Calculated properties

| compound | symmetry | system | functional | remark | result | experimental value |
|---|---|---|---|---|---|---|
| ordered Ge0.75Si0.25(11-20) | R3m | 5.9 Å layer with hydrogen surface passivation | PBEsol+D3(BJ)-ATM | - | EA 3.2 eV | - |
| ZnHg2Te3 | P1 | neutral vacancy on the Zn sublattice (site 1 of 2), relative to the pure elements, supercell of 24 atoms | PET-OMAD-S (machine-learned potential) | - | defect formation enthalpy ΔH_f 1.9 eV | - |
| ordered GaTe0.5Se0.5 | P-3m1 | - | PBE+D3(BJ) | - | direction-averaged hole mass m_h (harmonic mean) 0.130 m_0 | - |
| As | Cmce | sheet, 5 layers | PBEsol+D3(BJ) | - | electronic DOS in a window of about ±0.2 eV centered on the Fermi energy 0.082 states/eV per atom | - |
| Sc4YN5 | Immm | Sc-site Ti (site 1 of 2), doped with 25% titanium | revTPSS | - | computed ε(lowest unoccupied) − ε(highest occupied) 0.000 eV | - |
| ordered Hf0.75Zr0.25Se2 | C2/m | atomically thin sheet, 1-layer | PET-OMat-S+D3(BJ) (machine-learned potential) | - | formation energy from the elements -1.2 eV/atom | - |
| Al3NiPt(11-20) | P3m1 | 4.1 Å slab | DFT-LDA | doubtful: it includes the strain energy of another functional's geometry | surface energy γ 1.8 J m-2 | - |
| ordered Mg0.5Zn0.5O(010) | Pmc21 | 11.2 Å slab | optB86b-vdW | doubtful: it includes the strain energy of another functional's geometry | surface energy γ 1.5 J m-2 | - |
| grattarolaite (Fe3PO7) | R3m | neutral vacancy on the O sublattice (2-fold site), periodic cell with 33 atoms | PBE+U | not the ground state | computed largest eigenvalue gap in the neighborhood of the Fermi level 1.288 eV; computed ε(lowest unoccupied) − ε(highest occupied) 0.000 eV | - |
| BiSbTe3 | - | neutral Te-on-Bi antisite in a sheet, 35-atom cell | GGA-PBE | - | WF 4.2 eV | - |
| Ga2SbBi | I-42d | - | r2SCAN meta-GGA | doubtful: it includes the strain energy of another functional's geometry | formation energy from the elements -0.1 eV/atom | - |
| B1 TaC(001) | - | 4.5 Å slab | DFT-LDA | - | electronic DOS in a window of about ±0.2 eV centered on the Fermi energy 0.329 states/eV per atom | - |
| ordered Ta0.5Nb0.5C(11-20) | P-6m2 | 9.3 Å slab | GGA-PBE | - | electronic DOS in a window of about ±0.2 eV centered on the Fermi energy 0.361 states/eV per atom | - |
| rhombohedral BiAgSe2 | R-3m | - | GGA-PBEsol | - | cell length a 4.132 Å; c-axis lattice parameter 19.26 Å | a = 4.165, c = 19.793 Å (diffraction) |
| VNiSi | F-43m | (110) surface, 3.8 Å film | GGA-PBEsol | - | largest on-site spin moment 0.895 μB | - |
| Mo2WC3(010) | Cm | 8.7 Å slab | GGA-PBEsol | - | WF 4.5 eV | - |
| VN | Fm-3m | - | r2SCAN meta-GGA | - | volume per atom 9 Å³/atom | volume = 8.77 Å³/atom (diffraction) |
| In3Sb | Pm-3m | neutral Sb-on-In antisite, antimony-rich, 32 atoms/cell | SevenNet-l3i5 (machine-learned potential) | - | defect formation enthalpy ΔH_f 0.2 eV | - |
| Ni2Cu3Ag | Amm2 | - | GGA-PBEsol | - | computed energy band gap 0.0 eV | - |
| ZnTaB4 | Pmmm | - | r2SCAN meta-GGA | - | electronic DOS in a window of about ±0.4 eV centered on the Fermi energy 0.159 states/eV per atom | - |
| orthorhombic tridymite (SiO2) | C2221 | Si-site Al, 1 out of 12 | r2SCAN meta-GGA | doubtful: it includes the strain energy of another functional's geometry | substitution energy E_sub 2.8 eV | - |
| Hf3Sb | P63/mmc | Sb-site Pb, 1 out of 6 | GGA-PBE | - | cell length a 6.238 Å; c-axis lattice parameter 5.152 Å; ⟨d_NN⟩ (dopant site, 12-fold coordination) 3.164 Å; volume change per atom 0.603 % | - |
| Al3Ag | P2/c | - | r2SCAN meta-GGA | - | volume per atom 16 Å³/atom | - |
| SnGe2O6(001) | C2/c | 10.6 Å slab | HSE06@PBE | - | computed min. direct gap 2.991 eV | - |
| InScLa2O6(010) | P21/c | 8.6 Å slab | GGA-PBE | - | surface energy γ 1.1 J m-2 | - |
| TaTiSi4(110) | F222 | 4.1 Å slab | GGA-PBEsol | - | mean NN distance 2.499 Å; slab thickness between the outermost nuclei 2.318 Å; minimum atomic pair distance r_min 2.470 Å | - |
| ordered GeSe0.5Te0.5(010) | Cm | 10.1 Å slab | GGA-PBEsol | - | surface energy γ 0.4 J m-2 | - |
| TiO2 | P63/mmc | - | DFT-LDA | - | formation energy from the elements -3.2 eV/atom | TiO2 (rutile, P42/mnm): formation enthalpy = -944 kJ/mol (298 K) |
| GaAlN2 | R-3m | - | GGA-PBEsol | - | computed min. direct gap 2.483 eV | - |
| TaSe2 | P63/mmc | atomically thin sheet, number of layers: 4 | PBE+D3(BJ) | - | cleavage energy E_cl 0.6 J m-2 | - |
| Ge7C | P3m1 | neutral vacancy on the Ge sublattice (site 3 of 7), periodic cell with 32 atoms | DFT-LDA | - | electronic DOS in a window of about ±0.4 eV centered on the Fermi energy 0.241 states/eV per atom | - |
| rhombohedral GeTe | - | Ge-site Ga, 1 out of 16 | vdW-DF-cx | doubtful | substitution energy E_sub 0.0 eV | - |